| Crystal | Symmetry | Case | Theory | Remark | Result | measured |
|---|---|---|---|---|---|---|
| Ni2Si2Y | I4/mmm | at 2 GPa | MACE-MPA-0 (machine-learned potential) | - | atomic volume 15 Å3/atom | Ni2Si2Y (I4/mmm) at ambient pressure: volume = 14.97 Å³/atom (diffraction) |
| Cd2Mg3O5 | Immm | +2% biaxial strain in the (001) plane | PBEsol | - | computed bandgap energy 1.3 eV | - |
| C6Mo3Ta2Zr | P2/m | +2.4% biaxial strain in the (001) plane | PBEsol | - | atomic volume 11 Å3/atom | - |
| C14 Laves phase Fe2Ti | - | - | PBEsol | - | atomic volume 12 Å3/atom | volume = 13.00 Å³/atom (diffraction) |
| Sn5S3Se7 | P3m1 | +3% biaxial strain in the (0001) plane, other dimensions held | HSE06@PBE | - | computed direct gap Eg,dir 1.436 eV | - |
| OPtS | P3m1 | - | LDA | - | atomic volume 13 Å3/atom | - |
| LaY4N5 | R-3m | -1% biaxial strain in the (0001) plane | PBE | - | cell length a 3.485 Å; unit cell dimension c 43.55 Å; ρ 6.140 g/cm^3; ⟨dNN⟩ 2.470 Å; minimum first-shell coordination distance d_min of La 2.576 Å; distance from lanthanum to the furthest atom in its first coordination sphere 2.576 Å | - |
| EuCo12C6 | R-3m | - | PBE+U | - | atomic volume 10 Å3/atom | - |
| WMoO6 | Pm | -1.5% biaxial strain in the (001) plane | revPBE | doubtful | directional harmonic mean hole mass ⟨1/mh*⟩⁻¹ 1.687 m0 | - |
| InLi3S2 | Cmme | - | revPBE+D3(BJ) | - | atomic volume 27 Å3/atom | - |
| Ge2Na2NiO6 | Fdd2 | - | PBE+U | - | computed gap between occupied and unoccupied bands at the sampled k-points (may overestimate the band gap, reported as 0 below 0.1 eV) 2.70 eV | - |
| Al2Cr2Li2O7 | P-31c | - | PBE+U | - | formation energy per atom -2.3 eV per atom | - |
| GeO8Si2Sn | P3 | at 2 GPa | PBEsol+D3(BJ) | - | computed bandgap energy 3.1 eV | - |
| FO5V3 | Pc | - | PBE+U | - | largest atomic spin magnetic moment 1.880 Bohr magnetons | - |
| B4CoMn | Pmm2 | -1.2% biaxial strain in the (001) plane | PBEsol | - | cell length a 2.775 Å; b 4.285 Å; unit cell dimension c 3.757 Å; ρ 5.839 g/cm^3; ⟨dNN⟩ 1.859 Å; minimum first-shell coordination distance d_min of Mn 2.028 Å | - |
| FeHfO6Sr2 | Fm-3m | no spin | r²SCAN | doubtful | N(E) within ~0.4 eV of EF 0.619 states/eV per atom | - |